According to r2SCAN, a substitutional Nb atom in hexagonal close-packed nickel (site fraction 1/36) has a lattice parameter along the a axis of 2.461 Å, a unit-cell parameter c of 4.085 Å, a mean distance between the dopant and its 12 nearest neighbours of 2.515 Å and a per-atom volume change ΔV/V_0 of 1.759 %. At the r2SCAN level, ZrNi₈Zn₃ (space group P3m1) shows a lattice parameter along the a axis of 4.703 Å and a unit-cell parameter c of 7.655 Å. At the r2SCAN level, K substituting for La in MgLa2GeO6 (space group R-3) (1 in 6) shows a lattice parameter along the a axis of 5.529 Å, a unit-cell parameter c of 13.38 Å, a mean distance between the dopant and its 3 nearest neighbours of 2.648 Å and a per-atom volume change ΔV/V_0 of 0.615 %. According to r2SCAN, Br incorporated on the Te sublattice in MgPd₇Te₂ (space group Fmmm) (site fraction 1/6) has a lattice parameter along the a axis of 5.664 Å, a b lattice parameter of 5.672 Å, a unit-cell parameter c of 22.31 Å, a mean distance between the dopant and its 8 nearest neighbours of 2.830 Å and a per-atom volume change ΔV/V_0 of 0.240 %. According to PBEsol, NaHgBiF₆ (space group P3) has a lattice parameter along the a axis of 6.071 Å and a unit-cell parameter c of 3.676 Å. At the HSE06 level, Zn incorporated on the Ca sublattice in brownmillerite-type dicalcium aluminate (site fraction 1/8) shows a lattice parameter along the a axis of 14.27 Å, a b lattice parameter of 5.383 Å, a unit-cell parameter c of 5.226 Å, a mean distance between the dopant and its 7 nearest neighbours of 2.327 Å and a per-atom volume change ΔV/V_0 of -1.186 %. According to r2SCAN, Pt incorporated on the Al sublattice in B2 nickel monoaluminide (site fraction 1/16) has a lattice parameter along the a axis of 2.870 Å, a mean distance between the dopant and its 8 nearest neighbours of 2.579 Å and a per-atom volume change ΔV/V_0 of 0.743 %. At the r2SCAN level, Al incorporated on the Pt sublattice in MgPtIn₄ (space group I4/mcm) (site fraction 1/4) shows a lattice parameter along the a axis of 6.987 Å, a unit-cell parameter c of 11.11 Å, a mean distance between the dopant and its 10 nearest neighbours of 2.977 Å and a per-atom volume change ΔV/V_0 of 2.077 %. At the HSE06 level, S incorporated on the O sublattice (site 2 of 3) in SrHfV₂O₈ (space group C2/m) (site fraction 1/32) shows a lattice parameter along the a axis of 8.967 Å, a b lattice parameter of 5.705 Å, a unit-cell parameter c of 7.385 Å, a mean separation between the doped site and its nearest neighbour (NN) of 2.112 Å and a per-atom volume change ΔV/V_0 of 1.417 %. At the r2SCAN level, In incorporated on the Ga sublattice (next to 1 N) in Ga₃AlNP₃ (space group P3m1) (site fraction 1/12) shows a lattice parameter along the a axis of 3.723 Å, a unit-cell parameter c of 12.24 Å, a mean separation between the doped site and its nearest neighbour (NN) of 2.159 Å and a per-atom volume change ΔV/V_0 of 1.756 %. In the lab, ZnGeN2 (Pna21) shows a = 5.45 Å (powder, neutron diffraction, on the paper's own axes). At the r2SCAN level, orthorhombic ZnGeN2 (space group Pna21) shows a lattice parameter along the a axis of 5.453 Å, a b lattice parameter of 6.434 Å, a unit-cell parameter c of 5.193 Å, a D_calc of 6.052 g/cm3, an average nearest-neighbor distance of 1.900 Å and an average distance d_avg from Ge to the 4 nearest atoms of 1.863 Å. At the r2SCAN level, Ru incorporated on the Cu sublattice in 3R-copper indium oxide (site fraction 1/7) shows a lattice parameter along the a axis of 3.291 Å, a unit-cell parameter c of 17.55 Å, a mean distance between the dopant and its 2 nearest neighbours of 1.993 Å and a per-atom volume change ΔV/V_0 of 0.350 %.